DFT results

Crystal, Space group, System, Theory, Remark, Result, experimental value
HfSiO4, Cmmm, -, PBEsol+U, -, mean electron mass 0.53 electron masses, -
Cr₃P, "I4̄2m, No. 121", -, PW91, doubtful: it includes the strain energy of another functional's geometry, energy of formation -0.3 eV per atom, "Cr3P (I-4): formation enthalpy = -184 kJ/mol (give or take 0.017, at 298 K, from vapour pressures by Knudsen effusion)"
ordered GaAs₀.₈₇₅P₀.₁₂₅, "P3m1, No. 156", "-2.4% biaxial strain parallel to (0001), zero out-of-plane strain", PET-MAD-S 1.6+D3(BJ) (machine-learned potential), -, "energy relative to the unstrained cell 14.59 meV/atom; mean in-plane stress, positive in tension -4.699 GPa", -
Ni₃Ag₂CuSn₂, "Pmm2, No. 25", "+3% biaxial strain parallel to (001), zero out-of-plane strain", LDA, -, "density of states within about 0.2 eV of the Fermi level 0.530 states/eV per atom; energy relative to the unstrained cell 23.66 meV/atom; mean in-plane stress, positive in tension 8.207 GPa", -
TaNbN2, Imm2, -, HSEsol, -, computed band gap 0.9 eV, -
Cs2LiBiBr6, Fm-3m, -1% uniaxial strain along [111], MACE-MPA-0 (machine-learned potential), -, volume 37 Å³ per atom, -
NiAl, "P6₃/mmc, No. 194", -, PET-OMat-S (machine-learned potential), -, volume 13 Å³ per atom, NiAl (Pm-3m): volume = 11.96 Å³/atom (diffraction)
TaWMo₂C₄, "P6̄m2, No. 187", +3% strain applied along the [11̄00] axis, PET-OMat-S (machine-learned potential), -, volume 12 Å³ per atom, -
Cs₄ZnCl₆, "Im3̄m, No. 229", -3% strain applied along the [001] axis, HSE06@PBE, -, computed band gap 5.2 eV, -
MgFeMo2O8, C2/m, -, r²SCAN, -, largest spin moment on one atom 3.670 μB, -
YInGa₂O₆, "Cm, No. 8", -, GGA-PBE, -, lattice constant a 12.39 Å; lattice constant b 3.379 Å; lattice constant c 6.148 Å; density 5.705 g/cm³; mean distance to the nearest neighbour 1.969 Å; β of the conventional cell 96.95 °, -
YGe₂SbTe₅, "P3m1, No. 156", lattice fixed to that of ScGe₂SbTe₅, r²SCAN, -, computed smallest direct gap 0.489 eV, -
MnCoP, "P6̄2m, No. 189", -, MACE-MPA-0 (machine-learned potential), -, lowest optical phonon at the zone centre (negative if imaginary) 130.6 cm⁻¹, -
ordered CuS₀.₅Se₀.₅, "P3m1, No. 156", 5 GPa, GGA-PBEsol, -, volume 17 Å³ per atom, -
ordered GeS₀.₅Se₀.₅, -, "2D sheet, -1.2% in-plane biaxial strain", GGA-PBE, -, ionization potential 4.5 eV, -
β-quartz GeO₂, "P6₂22, No. 180", -, r²SCAN, doubtful: it includes the strain energy of another functional's geometry, energy of formation -1.7 eV per atom, GeO2 (phase not stated): formation enthalpy = -1.855 eV/atom (298 K)
La3YO6, Cm, -, LDA, -, mean distance from the Y site to its 4 nearest neighbours 2.223 Å, -
Sc₅InN₆, "C2/m, No. 12", -0.8% (001) biaxial strain, GGA-PBE, -, lattice constant a 16.55 Å; lattice constant b 3.198 Å; lattice constant c 5.592 Å; density 5.027 g/cm³; mean distance to the nearest neighbour 2.234 Å; shortest distance from N to its first shell of neighbours 2.213 Å, -
LaYLu₂O₆, "R32, No. 155", lattice fixed to that of LaYSc₂O₆, GGA-PBEsol, -, computed band gap 3.4 eV, -
In₂Al₃P₂As₃, "Imm2, No. 44", -, revTPSS, -, energy of formation -0.3 eV per atom, -
MgSiP2, Pna21, -, GGA-PBE, -, computed band gap 1.8 eV, "MgSiP2 (chalcopyrite, I-42d): band gap = 2.03 eV (298 K, pseudodirect, E perpendicular to c, photoconductivity)"
Pb6SSe3Te2, Pm, -1.5% uniaxial strain along [001], GFN1-xTB (tight binding), -, volume 27 Å³ per atom, -
Ga₂AlN₃, "P3m1, No. 156", "P3m1 configuration, 33% heteroatomic pairs", r2SCAN+D3(BJ), doubtful: it includes the strain energy of another functional's geometry, energy relative to the P3m1 order with 17% unlike pairs 0.536 meV/atom, -
PtNiTe₂, "P3̄m1, No. 164", -, GGA-PBE, without LO-TO splitting, top optical phonon 181 cm⁻¹, -